First-principles data

Crystal  Symmetry  Case  lab value  Theory  Remark  Result
monoclinic Cu2S3Si  Cc  +3% biaxial (001) strain at constant perpendicular cell length  unstrained Cu2S3Si (Cc): band gap 2.56 eV (powder)  EV93  -  calculated minimum direct band gap 1.391 eV
Cu4GeMg2S6Se2Si  Cm  -  -  OFR2  -  calculated band gap 0.94 eV
IrLaPb2  Cmcm  -  -  optB88-vdW  -  density of states N(E) averaged over approximately EF ± 0.2 eV 0.573 states/eV per atom
ScCo2Ga  Cmcm  -  -  DFT-HSE06  -  calculated band gap 0.00 eV
HfLa2MgO6  R3  -  -  DD-r2SCANH  -  strong optical absorption onset E_onset at 10 μm⁻¹ 7.483 eV; reflectivity at 589 nm 11.49 %; index of refraction at 589 nm 2.026; imaginary part of the refractive index at 589 nm 0.000; index of refraction at 193 nm 2.422; imaginary part of the refractive index at 193 nm 0.000
C3MoTaTi2  P-1  (010)-plane biaxial strain: +0.5%  -  DFT-PBEsol  -  density of states N(E) averaged over approximately EF ± 0.4 eV 0.429 states/eV per atom; energy difference ΔE with respect to the unstrained lattice 0.810 meV/atom; mean in-plane stress σ∥ (positive = tensile) 2.233 GPa
GePt2Ru2Si3  Pm  -  -  DFT-PBEsol  -  density of states N(E) averaged over approximately EF ± 0.2 eV 0.128 states/eV per atom
Cd2HgTe5Zn2  R3m  R3m ordering, 10% unlike pairs  -  DFT-PBEsol  -  ΔHf -0.32 eV atom⁻¹
S5SeSn4Te2  P1  -  -  rVV10  -  density of states N(E) averaged over approximately EF ± 0.4 eV 0.247 states/eV per atom
Ag3HfNaTe4  P-43m  -  -  DD-r2SCANH  -  calculated band gap 2.85 eV
AsS3Y3  Cm  lattice fixed to that of In3AsS3  -  sX-LDA  -  calculated minimum direct band gap 1.931 eV; median of the energy distribution of optical transitions 5.193 eV
Cs2KYBr6  Fm-3m  -  -  DFT-HSE06  doubtful  hole conductivity effective mass (directional harmonic mean) 1.850 mₑ
O4Rb4Ru  C2/m  -  -  DFT-r2SCAN  -  ΔHf -1.39 eV atom⁻¹
SbSe4Te  C2/c  (001)-plane biaxial strain: -0.75%  -  r2SCAN+D3(BJ)  -  cell length a 13.33 angstrom; unit-cell parameter b 7.716 angstrom; cell length c 12.64 angstrom; crystallographic density Dx 5.871 g/cm³; mean nearest-neighbor separation 2.786 angstrom; shortest Te–X distance (X in the first shell) 2.786 angstrom
Cd2K2SrTe4  C2/m  (010)-plane biaxial strain: -2.4%  -  DFT-r2SCAN  -  mean atomic volume 35.5 Å^3/atom
Al4As5In2P  P3m1  -  -  DFT-r2SCAN  -  transverse wave speed cT in a polycrystalline solid 3.018 km s⁻¹; θD from the mean sound velocity 345.7 K